Computed values

crystal & symmetry & case & expt. & method & remark & result \\
\hline
Ta2Ni & I4/mmm & on the lattice of Ta2Pt & - & PBEsol+DMFT & - & maximum long-time d-shell magnetic moment in the paramagnetic phase 0.083 Bohr magnetons; largest equal-time local magnetic moment of any d shell 1.055 Bohr magnetons; effective mass enhancement 1.105 \\
monoclinic ordered TiSi$_{0.5}$Ge$_{0.5}$ & C2/m, monoclinic & biaxial ε$_∥$ = +0.5%, (100) plane & - & r²SCAN & - & DOS within ~0.2 eV of E$_F$ 0.515 states/eV per atom \\
orthorhombic Nb$_3$VCr$_2$Co$_2$ & Pmm2, orthorhombic & - & - & r²SCAN & - & DOS within ~0.4 eV of E$_F$ 0.881 states/eV per atom; energy per atom referenced to the I4mm atomic arrangement -16.59 meV/atom \\
cesium indium iodide (CsInI3) & R-3 & - & - & SevenNet-l3i5 (machine-learned potential) & without LO-TO splitting & maximum zone-center phonon frequency (no LO-TO splitting) 105 cm-1 \\
rhombohedral Mg$_2$ScNi$_9$ & R-3m, rhombohedral & - & - & MS1 & doubtful: it includes the strain energy of another functional's geometry & formation enthalpy -0.23 eV/atom \\
tetragonal V$_6$WNb & P4/mmm, tetragonal & - & - & SevenNet-l3i5 (machine-learned potential) & - & V/N 14.2 Å3/atom \\
orthorhombic TaPd$_3$Si$_5$ & Imm2, orthorhombic & - & - & LAK & doubtful: it includes the strain energy of another functional's geometry & formation enthalpy 0.08 eV/atom \\
monoclinic Si$_4$H$_8$N$_2$S$_2$ & C2/c, monoclinic & - & - & DFT-LDA & - & hole effective mass (harmonic mean over directions) 4.101 m₀ \\
C6H10INO2 & P-1 & at 8 GPa & - & DFT-LDA & - & hole effective mass (harmonic mean over directions) 1.950 m₀ \\
monoclinic Ag$_2$In$_3$Sn & C2/m, monoclinic & - & - & rSCAN & - & V/N 22.8 Å3/atom \\
trigonal VWS3Se & P3m1, trigonal & at p = 2 GPa & - & r2SCAN+D3(BJ)-ATM & - & V/N 17.7 Å3/atom \\
CoNi3Ag2 & P3m1 & - & - & N12 & doubtful: it includes the strain energy of another functional's geometry & formation enthalpy 0.19 eV/atom \\
rhombohedral ordered In$_{0.5}$Ga$_{0.5}$S$_{0.5}$Te$_{0.5}$ & R3m, rhombohedral & - & - & rev-vdW-DF2 & - & computed energy band gap 0.45 eV \\
monoclinic ordered Mg$_{0.125}$Zn$_{0.875}$O & Cm, monoclinic & biaxial ε$_∥$ = -0.8%, (100) plane & - & GGA-PBEsol & - & computed minimum direct band gap 0.962 eV \\
L12 MnPt3 & Pm-3m & - & volume = 14.80 Å³/atom (diffraction) & WC & - & V/N 14.7 Å3/atom \\
VO2 & Fmm2 & on the lattice of TaO2 & - & LDA+U & - & DOS within ~0.2 eV of E$_F$ 0.273 states/eV per atom; ⟨v$_F$⟩ 2.660 10⁵ m/s; spin polarization ratio near the Fermi energy 69.87 %; maximum site-projected spin moment 1.108 Bohr magnetons \\
tetragonal NbMoAl$_6$ & P4/mmm, tetragonal & uniaxially strained by -4.5% along [001] & - & GGA-PBEsol & - & DOS within ~0.2 eV of E$_F$ 0.488 states/eV per atom; E$_{strained}$ − E$_{unstrained}$ 24.90 meV/atom; uniaxial normal stress (compression negative) -11.84 GPa \\
epsilon-Cu3Sn & Pmmn & - & volume = 14.05 Å³/atom (diffraction) & BEEF-vdW & - & V/N 15.0 Å3/atom \\
tetragonal BaSrMgS$_2$I$_2$ & I4mm, tetragonal & - & - & PET-OMat-S (machine-learned potential) & - & V/N 31.4 Å3/atom \\
monoclinic Sc$_3$Au$_2$Zn$_2$In$_2$ & Cm, monoclinic & - & - & GGA-PBEsol & - & V/N 18.8 Å3/atom \\
rhombohedral CdScPS & R3m, rhombohedral & - & - & PET-OMAD-S (machine-learned potential) & - & elastic constant C$_{44}$ 6.79 GPa; Poisson's ratio (Voigt–Reuss–Hill average) 0.428; longitudinal wave speed c$_L$ in a polycrystal 4.591 km s⁻¹; isotropic aggregate V$_S$ 1.631 km s⁻¹; elastic Debye temperature θ$_D$ 188.9 K \\
tetragonal ScS$_4$ & P4/mcc, tetragonal & - & - & r²SCAN & - & formation enthalpy -0.90 eV/atom \\
tetragonal Bi$_2$O$_2$Se (bismuth oxyselenide) & I4/mmm, tetragonal & uniaxially strained by +0.75% along [100] & unstrained Bi2O2Se (I4/mmm): hole mass = 0.3 m_e (single crystal, transverse, ARPES) & PBEsol+D3(BJ) & - & hole effective mass (harmonic mean over directions) 0.464 m₀ \\
GaAl5P5As & P3m1 & -2.4% biaxial strain in the (0001) plane & - & PET-OMAD-S (machine-learned potential) & - & V/N 20.1 Å3/atom \\
orthorhombic W$_3$Mo$_4$ & Fmm2, orthorhombic & - & - & r²SCAN & - & longest W bond length in the first coordination shell 2.744 angstrom \\
tetragonal NaHg$_2$AlS$_4$ & I-42m, tetragonal & - & - & HSE & - & mass density 4.941 g/cm3; ⟨d$_{NN}$⟩ 2.392 angstrom; lattice parameter a 6.078 angstrom; unit-cell parameter c 10.54 angstrom; mean Na-site bond distance (CN = 4) 2.721 angstrom \\
orthorhombic ordered NiAl$_{0.5}$In$_{0.5}$ & Pmma, orthorhombic & +3.6% [010]/[100] shear strain & - & r2SCAN+SOC & - & DOS within ~0.4 eV of E$_F$ 0.439 states/eV per atom \\
K3ClBr2 & P-3m1 & - & - & r²SCAN & - & bulk modulus B 17 GPa \\
tetragonal MnAu$_4$Mg$_3$ & I4/mmm, tetragonal & - & - & MACE-MPA-0 (machine-learned potential) & - & Hill-averaged shear modulus G$_H$ 28.26 GPa; VRH Young's modulus 76.31 GPa; elastic constant C$_{11}$ 139.5 GPa; elastic constant C$_{12}$ 37.57 GPa; elastic constant C$_{13}$ 77.10 GPa; elastic constant C$_{33}$ 100.3 GPa \\
orthorhombic Co$_5$AgAl$_6$ & Cmmm, orthorhombic & - & - & LAK & doubtful: it includes the strain energy of another functional's geometry & formation enthalpy -0.29 eV/atom \\
In3Ga5N5As3 & Pmm2 & - & - & GGA-PBEsol & - & V/N 16.6 Å3/atom \\
monoclinic ordered AgCNTe$_{0.75}$S$_{0.25}$ & Pm, monoclinic & - & - & HSE & - & photon energy at which the absorption coefficient reaches 10 μm⁻¹ 3.457 eV; reflectance at 589 nm 14.66 %; real refractive index (589 nm) 2.241; real refractive index (193 nm) 1.620; imaginary refractive index (193 nm) 1.395 \\